First-principles data

Task: estimate the Boltzmann equation in r²SCAN result for antifluorite Be2C.
Answer: share of the lattice thermal conductivity that is tunnelling between modes at 300 K by the Boltzmann equation in r2SCAN 0.70 %, ratio of the best direction's lattice thermal conductivity to the worst's at 300 K by the Boltzmann equation in r2SCAN 1.00, lattice thermal conductivity in its worst direction at 300 K by the Boltzmann equation in r2SCAN 108.89 W/(m K), mean width of the phonons, as a share of their frequency, at 300 K by the Boltzmann equation in r2SCAN 0.46 %, mean lattice thermal conductivity at 300 K by the Boltzmann equation in r2SCAN 108.89 W/(m K) and mean lattice thermal conductivity in r2SCAN at 300 K in grains of 20 nm 32.34 W/(m K)
In experiments on it, the thermal conductivity is 21 W/(m K) (cubic, 293 K).

Q: What does Boltzmann equation in r²SCAN give for dolomite-type CaSn(BO3)2?
A: The share of the lattice thermal conductivity that is tunnelling between modes at 300 K by the Boltzmann equation in r2SCAN is 2.27 %, the ratio of the best direction's lattice thermal conductivity to the worst's at 300 K by the Boltzmann equation in r2SCAN is 1.69, the lattice thermal conductivity in its worst direction at 300 K by the Boltzmann equation in r2SCAN is 7.66 W/(m K), the mean width of the phonons, as a share of their frequency, at 300 K by the Boltzmann equation in r2SCAN is 1.25 % and the mean lattice thermal conductivity in r2SCAN at 300 K is 11.2 W/(m K).

Q: What does Boltzmann equation in r²SCAN give for tetragonal AgMg2GaSe4 in I-42m?
A: The share of the lattice thermal conductivity that is tunnelling between modes at 300 K by the Boltzmann equation in r2SCAN is 3.67 %, the ratio of the best direction's lattice thermal conductivity to the worst's at 300 K by the Boltzmann equation in r2SCAN is 1.07, the lattice thermal conductivity in its worst direction at 300 K by the Boltzmann equation in r2SCAN is 2.44 W/(m K), the mean width of the phonons, as a share of their frequency, at 300 K by the Boltzmann equation in r2SCAN is 1.95 %, the mean lattice thermal conductivity at 300 K by the Boltzmann equation in r2SCAN is 2.56 W/(m K) and the mean lattice thermal conductivity in r2SCAN at 300 K in grains of 20 nm is 0.947 W/(m K).

Q: What does Boltzmann equation in r²SCAN+rVV10 give for lisiguangite (BiCuPtS3)?
A: The share of the lattice thermal conductivity that is tunnelling between modes at 300 K by the Boltzmann equation in r2SCAN is 3.83 %, the ratio of the best direction's lattice thermal conductivity to the worst's at 300 K by the Boltzmann equation in r2SCAN is 1.54, the lattice thermal conductivity in its worst direction at 300 K by the Boltzmann equation in r2SCAN is 2.31 W/(m K), the mean width of the phonons, as a share of their frequency, at 300 K by the Boltzmann equation in r2SCAN is 1.15 % and the mean lattice thermal conductivity in r2SCAN with dispersion forces at 300 K is 2.87 W/(m K).

Q: What does Boltzmann equation in r²SCAN give for tetragonal Hg2CdZnS4 in I-42m?
A: The share of the lattice thermal conductivity that is tunnelling between modes at 300 K by the Boltzmann equation in r2SCAN is 11.16 %, the ratio of the best direction's lattice thermal conductivity to the worst's at 300 K by the Boltzmann equation in r2SCAN is 1.90, the lattice thermal conductivity in its worst direction at 300 K by the Boltzmann equation in r2SCAN is 0.75 W/(m K), the mean width of the phonons, as a share of their frequency, at 300 K by the Boltzmann equation in r2SCAN is 3.75 % and the mean lattice thermal conductivity in r2SCAN at 300 K is 1.2 W/(m K).

Task: estimate the Boltzmann equation in r²SCAN result for tetragonal Li2ZnSnTe4 in I-42m.
Answer: share of the lattice thermal conductivity that is tunnelling between modes at 300 K by the Boltzmann equation in r2SCAN 1.00 %, ratio of the best direction's lattice thermal conductivity to the worst's at 300 K by the Boltzmann equation in r2SCAN 2.14, lattice thermal conductivity in its worst direction at 300 K by the Boltzmann equation in r2SCAN 3.75 W/(m K), mean width of the phonons, as a share of their frequency, at 300 K by the Boltzmann equation in r2SCAN 1.30 % and mean lattice thermal conductivity in r2SCAN at 300 K 6.6 W/(m K)

Q: What does Boltzmann equation in r²SCAN+rVV10 give for cubic ordered Mg0.75Hg0.25Te in P-43m?
A: The share of the lattice thermal conductivity that is tunnelling between modes at 300 K by the Boltzmann equation in r2SCAN is 3.84 %, the ratio of the best direction's lattice thermal conductivity to the worst's at 300 K by the Boltzmann equation in r2SCAN is 1.00, the lattice thermal conductivity in its worst direction at 300 K by the Boltzmann equation in r2SCAN is 2.26 W/(m K), the mean width of the phonons, as a share of their frequency, at 300 K by the Boltzmann equation in r2SCAN is 1.91 % and the mean lattice thermal conductivity in r2SCAN with dispersion forces at 300 K is 2.26 W/(m K).

Q: What does Boltzmann equation in r²SCAN give for Ga2GeO5 in P-1?
A: The share of the lattice thermal conductivity that is tunnelling between modes at 300 K by the Boltzmann equation in r2SCAN is 6.30 %, the ratio of the best direction's lattice thermal conductivity to the worst's at 300 K by the Boltzmann equation in r2SCAN is 1.40, the lattice thermal conductivity in its worst direction at 300 K by the Boltzmann equation in r2SCAN is 8.19 W/(m K), the mean width of the phonons, as a share of their frequency, at 300 K by the Boltzmann equation in r2SCAN is 1.68 %, the mean lattice thermal conductivity at 300 K by the Boltzmann equation in r2SCAN is 9.72 W/(m K) and the mean lattice thermal conductivity in r2SCAN at 300 K in grains of 20 nm is 2.98 W/(m K).

Q: What does Boltzmann equation in r²SCAN+rVV10 give for tetragonal MgGeAs2 in I-42d?
A: The share of the lattice thermal conductivity that is tunnelling between modes at 300 K by the Boltzmann equation in r2SCAN is 1.03 %, the ratio of the best direction's lattice thermal conductivity to the worst's at 300 K by the Boltzmann equation in r2SCAN is 1.12, the lattice thermal conductivity in its worst direction at 300 K by the Boltzmann equation in r2SCAN is 14.29 W/(m K), the mean width of the phonons, as a share of their frequency, at 300 K by the Boltzmann equation in r2SCAN is 0.64 % and the mean lattice thermal conductivity in r2SCAN with dispersion forces at 300 K is 14.8 W/(m K).

Q: What does Boltzmann equation in r²SCAN+rVV10 give for ilmenite NaSbO3 in R-3?
A: The share of the lattice thermal conductivity that is tunnelling between modes at 300 K by the Boltzmann equation in r2SCAN is 2.06 %, the ratio of the best direction's lattice thermal conductivity to the worst's at 300 K by the Boltzmann equation in r2SCAN is 3.82, the lattice thermal conductivity in its worst direction at 300 K by the Boltzmann equation in r2SCAN is 3.34 W/(m K), the mean width of the phonons, as a share of their frequency, at 300 K by the Boltzmann equation in r2SCAN is 1.29 %, the mean lattice thermal conductivity at 300 K by the Boltzmann equation in r2SCAN is 9.62 W/(m K) and the mean lattice thermal conductivity in r2SCAN with dispersion forces at 300 K in grains of 20 nm is 3.5 W/(m K).

Task: estimate the Boltzmann equation in r²SCAN result for rhombohedral KPt2Se3 in R-3m.
Answer: share of the lattice thermal conductivity that is tunnelling between modes at 300 K by the Boltzmann equation in r2SCAN 3.76 %, ratio of the best direction's lattice thermal conductivity to the worst's at 300 K by the Boltzmann equation in r2SCAN 6.29, lattice thermal conductivity in its worst direction at 300 K by the Boltzmann equation in r2SCAN 0.64 W/(m K), mean width of the phonons, as a share of their frequency, in r2SCAN at 300 K 1.3 % and mean lattice thermal conductivity in r2SCAN at 300 K 2.91 W/(m K)

Task: estimate the Boltzmann equation in r²SCAN result for cubic Zn3MnSe4 in P-43m.
Answer: share of the lattice thermal conductivity that is tunnelling between modes at 300 K by the Boltzmann equation in r2SCAN 1.53 % and mean width of the phonons, as a share of their frequency, at 300 K by the Boltzmann equation in r2SCAN 1.05 %

Task: estimate the Boltzmann equation in r²SCAN result for olivine-type Mg2SiS4 in Pnma.
Answer: share of the lattice thermal conductivity that is tunnelling between modes at 300 K by the Boltzmann equation in r2SCAN 9.05 %, ratio of the best direction's lattice thermal conductivity to the worst's at 300 K by the Boltzmann equation in r2SCAN 2.04, lattice thermal conductivity in its worst direction at 300 K by the Boltzmann equation in r2SCAN 3.21 W/(m K), mean width of the phonons, as a share of their frequency, at 300 K by the Boltzmann equation in r2SCAN 1.49 % and mean lattice thermal conductivity at 300 K by the Boltzmann equation in r2SCAN 4.69 W/(m K)

Q: What does Boltzmann equation in r²SCAN give for hexagonal ZnTiO3?
A: The share of the lattice thermal conductivity that is tunnelling between modes at 300 K by the Boltzmann equation in r2SCAN is 9.06 %, the ratio of the best direction's lattice thermal conductivity to the worst's at 300 K by the Boltzmann equation in r2SCAN is 1.22, the lattice thermal conductivity in r2SCAN at 300 K in the worst direction is 5.35 W/(m K), the mean width of the phonons, as a share of their frequency, at 300 K by the Boltzmann equation in r2SCAN is 3.19 % and the mean lattice thermal conductivity at 300 K by the Boltzmann equation in r2SCAN is 6.15 W/(m K).

Q: What does Boltzmann equation in r²SCAN give for Na2MgGeO4 in Pc?
A: The share of the lattice thermal conductivity that is tunnelling between modes at 300 K by the Boltzmann equation in r2SCAN is 5.83 %, the ratio of the lattice thermal conductivity in r2SCAN at 300 K in the best direction to that in the worst is 1.45, the lattice thermal conductivity in r2SCAN at 300 K in the worst direction is 6.23 W/(m K), the mean width of the phonons, as a share of their frequency, in r2SCAN at 300 K is 1.9 % and the mean lattice thermal conductivity at 300 K by the Boltzmann equation in r2SCAN is 7.45 W/(m K).

Task: estimate the Boltzmann equation in r²SCAN+rVV10 result for chalcopyrite ZnSnP2 in I-42d.
Answer: share of the lattice thermal conductivity that is tunnelling between modes at 300 K by the Boltzmann equation in r2SCAN 0.43 %, ratio of the best direction's lattice thermal conductivity to the worst's at 300 K by the Boltzmann equation in r2SCAN 1.03, lattice thermal conductivity in its worst direction at 300 K by the Boltzmann equation in r2SCAN 39.94 W/(m K), mean width of the phonons, as a share of their frequency, at 300 K by the Boltzmann equation in r2SCAN 0.34 % and mean lattice thermal conductivity in r2SCAN with dispersion forces at 300 K 40.3 W/(m K)
Experimentally, it has a thermal conductivity of 4.2 W/(m K) (polycrystal, 300 K, flash thermal diffusivity).

Task: estimate the Boltzmann equation in r²SCAN+rVV10 result for monoclinic AgZn2GaSe2S2 in Cm.
Answer: share of the lattice thermal conductivity that is tunnelling between modes at 300 K by the Boltzmann equation in r2SCAN 4.98 %, ratio of the best direction's lattice thermal conductivity to the worst's at 300 K by the Boltzmann equation in r2SCAN 1.69, lattice thermal conductivity in its worst direction at 300 K by the Boltzmann equation in r2SCAN 1.49 W/(m K), mean width of the phonons, as a share of their frequency, at 300 K by the Boltzmann equation in r2SCAN 2.62 % and mean lattice thermal conductivity at 300 K by the Boltzmann equation in r2SCAN 1.93 W/(m K)

Task: estimate the Boltzmann equation in r²SCAN result for tetragonal Na2Zn2O3 in P43212.
Answer: share of the lattice thermal conductivity that is tunnelling between modes at 300 K by the Boltzmann equation in r2SCAN 16.88 %, ratio of the best direction's lattice thermal conductivity to the worst's at 300 K by the Boltzmann equation in r2SCAN 1.04, lattice thermal conductivity in its worst direction at 300 K by the Boltzmann equation in r2SCAN 3.56 W/(m K), mean width of the phonons, as a share of their frequency, in r2SCAN at 300 K 3.4 % and mean lattice thermal conductivity in r2SCAN at 300 K 3.66 W/(m K)

Task: estimate the Boltzmann equation in r²SCAN result for Ba3Ir(CN)3 in P63/m.
Answer: share of the lattice thermal conductivity that is tunnelling between modes at 300 K by the Boltzmann equation in r2SCAN 8.21 %, ratio of the best direction's lattice thermal conductivity to the worst's at 300 K by the Boltzmann equation in r2SCAN 1.85, lattice thermal conductivity in its worst direction at 300 K by the Boltzmann equation in r2SCAN 1.54 W/(m K), mean width of the phonons, as a share of their frequency, at 300 K by the Boltzmann equation in r2SCAN 3.65 % and mean lattice thermal conductivity at 300 K by the Boltzmann equation in r2SCAN 1.98 W/(m K)

Task: estimate the Boltzmann equation in r²SCAN result for monoclinic Y2MoO6.
Answer: share of the lattice thermal conductivity that is tunnelling between modes at 300 K by the Boltzmann equation in r2SCAN 20.98 %, ratio of the lattice thermal conductivity in r2SCAN at 300 K in the best direction to that in the worst 1.46, lattice thermal conductivity in r2SCAN at 300 K in the worst direction 2.54 W/(m K), mean width of the phonons, as a share of their frequency, in r2SCAN at 300 K 2.4 % and mean lattice thermal conductivity at 300 K by the Boltzmann equation in r2SCAN 3.02 W/(m K)

Q: What does Boltzmann equation in r²SCAN give for tetragonal Li2HgSiO4 in I-42m?
A: The share of the lattice thermal conductivity that is tunnelling between modes at 300 K by the Boltzmann equation in r2SCAN is 7.74 %, the ratio of the best direction's lattice thermal conductivity to the worst's at 300 K by the Boltzmann equation in r2SCAN is 1.55, the lattice thermal conductivity in r2SCAN at 300 K in the worst direction is 3.08 W/(m K), the mean width of the phonons, as a share of their frequency, at 300 K by the Boltzmann equation in r2SCAN is 3.25 % and the mean lattice thermal conductivity at 300 K by the Boltzmann equation in r2SCAN is 4.21 W/(m K).

Task: estimate the Boltzmann equation in r²SCAN result for monoclinic FeAs4 in C2/m.
Answer: share of the lattice thermal conductivity that is tunnelling between modes at 300 K by the Boltzmann equation in r2SCAN 0.18 %, ratio of the best direction's lattice thermal conductivity to the worst's at 300 K by the Boltzmann equation in r2SCAN 1.41, lattice thermal conductivity in its worst direction at 300 K by the Boltzmann equation in r2SCAN 20.56 W/(m K), mean width of the phonons, as a share of their frequency, at 300 K by the Boltzmann equation in r2SCAN 0.31 % and mean lattice thermal conductivity in r2SCAN at 300 K 25.2 W/(m K)

Q: What does Boltzmann equation in r²SCAN give for chalcopyrite MgSiAs2?
A: The share of the lattice thermal conductivity that is tunnelling between modes at 300 K by the Boltzmann equation in r2SCAN is 0.61 %, the ratio of the lattice thermal conductivity in r2SCAN at 300 K in the best direction to that in the worst is 1.02, the lattice thermal conductivity in r2SCAN at 300 K in the worst direction is 20.92 W/(m K), the mean width of the phonons, as a share of their frequency, in r2SCAN at 300 K is 0.5 % and the mean lattice thermal conductivity at 300 K by the Boltzmann equation in r2SCAN is 21.06 W/(m K).

Task: estimate the Boltzmann equation in r²SCAN result for monoclinic BaTi5O11 in P21/c.
Answer: share of the lattice thermal conductivity that is tunnelling between modes at 300 K by the Boltzmann equation in r2SCAN 47.64 % and mean width of the phonons, as a share of their frequency, at 300 K by the Boltzmann equation in r2SCAN 4.82 %

Task: estimate the Boltzmann equation in r²SCAN result for ZnAl2O4 spinel in Fd-3m.
Answer: share of the lattice thermal conductivity that is tunnelling between modes at 300 K by the Boltzmann equation in r2SCAN 3.00 %, ratio of the best direction's lattice thermal conductivity to the worst's at 300 K by the Boltzmann equation in r2SCAN 1.00, lattice thermal conductivity in its worst direction at 300 K by the Boltzmann equation in r2SCAN 29.18 W/(m K), mean width of the phonons, as a share of their frequency, at 300 K by the Boltzmann equation in r2SCAN 0.80 % and mean lattice thermal conductivity in r2SCAN at 300 K 29.2 W/(m K)
Measurements on it find a thermal conductivity of 27.3 W/(m K) (ceramic, 97.0% dense, xenon flash).

Task: estimate the Boltzmann equation in r²SCAN result for orthorhombic BaCaGe in Pnma.
Answer: share of the lattice thermal conductivity that is tunnelling between modes at 300 K by the Boltzmann equation in r2SCAN 7.51 %, ratio of the best direction's lattice thermal conductivity to the worst's at 300 K by the Boltzmann equation in r2SCAN 1.22, lattice thermal conductivity in its worst direction at 300 K by the Boltzmann equation in r2SCAN 1.22 W/(m K), mean width of the phonons, as a share of their frequency, at 300 K by the Boltzmann equation in r2SCAN 2.28 %, mean lattice thermal conductivity at 300 K by the Boltzmann equation in r2SCAN 1.34 W/(m K) and mean lattice thermal conductivity in r2SCAN at 300 K in grains of 20 nm 0.646 W/(m K)

Q: What does Boltzmann equation in r²SCAN give for tetragonal Cu2InBS4 in I-4?
A: The share of the lattice thermal conductivity that is tunnelling between modes at 300 K by the Boltzmann equation in r2SCAN is 3.43 %, the ratio of the best direction's lattice thermal conductivity to the worst's at 300 K by the Boltzmann equation in r2SCAN is 1.03, the lattice thermal conductivity in its worst direction at 300 K by the Boltzmann equation in r2SCAN is 4.26 W/(m K), the mean width of the phonons, as a share of their frequency, in r2SCAN at 300 K is 3.6 % and the mean lattice thermal conductivity in r2SCAN at 300 K is 4.34 W/(m K).

Task: estimate the Boltzmann equation in r²SCAN result for monoclinic PbCu2O2 in C2/c.
Answer: share of the lattice thermal conductivity that is tunnelling between modes at 300 K by the Boltzmann equation in r2SCAN 5.31 %, ratio of the best direction's lattice thermal conductivity to the worst's at 300 K by the Boltzmann equation in r2SCAN 1.35, lattice thermal conductivity in its worst direction at 300 K by the Boltzmann equation in r2SCAN 2.58 W/(m K), mean width of the phonons, as a share of their frequency, at 300 K by the Boltzmann equation in r2SCAN 2.13 % and mean lattice thermal conductivity in r2SCAN at 300 K 2.94 W/(m K)

Task: estimate the Boltzmann equation in r²SCAN result for CdZn2O3 in Imm2.
Answer: share of the lattice thermal conductivity that is tunnelling between modes at 300 K by the Boltzmann equation in r2SCAN 1.13 %, ratio of the best direction's lattice thermal conductivity to the worst's at 300 K by the Boltzmann equation in r2SCAN 1.50, lattice thermal conductivity in its worst direction at 300 K by the Boltzmann equation in r2SCAN 12.93 W/(m K), mean width of the phonons, as a share of their frequency, at 300 K by the Boltzmann equation in r2SCAN 1.03 % and mean lattice thermal conductivity in r2SCAN at 300 K 15.3 W/(m K)

Q: What does Boltzmann equation in r²SCAN give for rhombohedral Ga3O3(AsO4) in R3m?
A: The share of the lattice thermal conductivity that is tunnelling between modes at 300 K by the Boltzmann equation in r2SCAN is 8.41 %, the ratio of the best direction's lattice thermal conductivity to the worst's at 300 K by the Boltzmann equation in r2SCAN is 1.05, the lattice thermal conductivity in its worst direction at 300 K by the Boltzmann equation in r2SCAN is 4.91 W/(m K), the mean width of the phonons, as a share of their frequency, at 300 K by the Boltzmann equation in r2SCAN is 3.38 % and the mean lattice thermal conductivity at 300 K by the Boltzmann equation in r2SCAN is 4.99 W/(m K).

Q: What does Boltzmann equation in r²SCAN give for tetragonal Ga2SiTe in I-42d?
A: The share of the lattice thermal conductivity that is tunnelling between modes at 300 K by the Boltzmann equation in r2SCAN is 0.99 %, the ratio of the lattice thermal conductivity in r2SCAN at 300 K in the best direction to that in the worst is 1.13, the lattice thermal conductivity in r2SCAN at 300 K in the worst direction is 10.87 W/(m K), the mean width of the phonons, as a share of their frequency, in r2SCAN at 300 K is 0.6 % and the mean lattice thermal conductivity at 300 K by the Boltzmann equation in r2SCAN is 11.78 W/(m K).

Q: What does Boltzmann equation in r²SCAN give for tetragonal MgBeSe2 in I-42d?
A: The share of the lattice thermal conductivity that is tunnelling between modes at 300 K by the Boltzmann equation in r2SCAN is 0.80 %, the ratio of the best direction's lattice thermal conductivity to the worst's at 300 K by the Boltzmann equation in r2SCAN is 1.15, the lattice thermal conductivity in its worst direction at 300 K by the Boltzmann equation in r2SCAN is 17.29 W/(m K), the mean width of the phonons, as a share of their frequency, at 300 K by the Boltzmann equation in r2SCAN is 0.61 % and the mean lattice thermal conductivity in r2SCAN at 300 K is 19.0 W/(m K).